Calculated properties

crystal	space group	functional	remark	maximum zone-center phonon frequency (no LO-TO splitting) [cm⁻¹]	observed
NaNO2	Imm2	r2SCAN+D3	without LO-TO splitting	1370	highest zone-centre phonon = 1327 cm⁻¹ (powder, Raman)
cassiterite (SnO2)	-	BEEF-vdW	without LO-TO splitting	703	highest zone-centre phonon = 776 cm⁻¹ (rutile, single crystal, B2g, Raman)
Ta2AlC MAX phase	-	r2SCAN-L	without LO-TO splitting	650	-
rock-salt KF	-	B3LYP	without LO-TO splitting	174	highest zone-centre phonon = 185.8 cm⁻¹
B1 MgS	-	AM05	without LO-TO splitting	238	highest zone-centre phonon = 240 cm⁻¹ (infrared spectroscopy)
scheelite-type BaWO4	I41/a	revTPSS	without LO-TO splitting	920	highest zone-centre phonon = 926 cm⁻¹ (scheelite, single crystal, 300 K, Raman scattering)
zinc-blende GaN	F-43m	r2SCAN	without LO-TO splitting	546	highest zone-centre phonon = 552 cm⁻¹
cubic BaZrO3	-	BEEF-vdW	without LO-TO splitting	467	highest zone-centre phonon = 516 cm⁻¹ (cubic perovskite, single crystal, infrared reflectivity with Kramers-Kronig analysis)
orthorhombic PdSe2	-	vdW-DF2	without LO-TO splitting	226	highest zone-centre phonon = 271.5 cm⁻¹ (orthorhombic puckered pentagonal layered, 300 K, Raman)
ZnAl2O4 spinel	Fd-3m	r2SCAN0	without LO-TO splitting	811	highest zone-centre phonon = 758 cm⁻¹ (single crystal, Raman)
ZrS3	P21/m	B3LYP	it relaxed far from the starting structure; without LO-TO splitting	536	highest zone-centre phonon = 530 cm⁻¹ (298 K, Ag mode, Raman)
wittichenite BiCu3S3	-	PET-OMAD, harmonic, on a structure that the potential relaxed and DFT didn't	without LO-TO splitting	361	BiCu3S3 (P212121): highest zone-centre phonon = 331 cm⁻¹ (film, Raman)
AlB2-type MgB2	P6/mmm	rVV10	without LO-TO splitting	684	-
anatase TiO2	I41/amd	r2SCAN+D4	without LO-TO splitting	637	highest zone-centre phonon = 639 cm⁻¹ (anatase, powder, Raman)
rock-salt SrO	Fm-3m	PBEsol	without LO-TO splitting	203	highest zone-centre phonon = 224 cm⁻¹
KNb3O8	Cmcm	revTPSS	without LO-TO splitting	965	-
portlandite Ca(OH)2	-	r2SCAN	without LO-TO splitting	3804	highest zone-centre phonon = 3640 cm⁻¹ (portlandite, powder, FTIR transmittance in KBr pellet)
ZnSe	-	LAK	without LO-TO splitting	199	highest zone-centre phonon = 205 cm⁻¹ (zinc blende, powder, 300 K, Raman scattering)
rock-salt BaO	-	HSE06+D3	without LO-TO splitting	119	highest zone-centre phonon = 146 cm⁻¹ (infrared TO mode)
rhombohedral CrBr3	-	revTPSS	it relaxed far from the starting structure; without LO-TO splitting	304	highest zone-centre phonon = 278 cm⁻¹ (rhombohedral BiI3 type, single crystal, Raman spectroscopy)
spinel CdCr2O4	Fd-3m	MS2	without LO-TO splitting	680	highest zone-centre phonon = 647 cm⁻¹ (cubic spinel, single crystal, 290 K, Raman scattering)
AlN	-	r2SCAN+rVV10	without LO-TO splitting	742	AlN (F-43m): highest zone-centre phonon = 646 cm⁻¹ (film, infrared spectroscopic ellipsometry)
Cs2HfF6	P-3m1	LDA	without LO-TO splitting	591	-
monoclinic LaVO4	-	PBEsol, harmonic, on the crystal relaxed again in that	without LO-TO splitting	885	highest zone-centre phonon = 881 cm⁻¹ (monazite, infrared)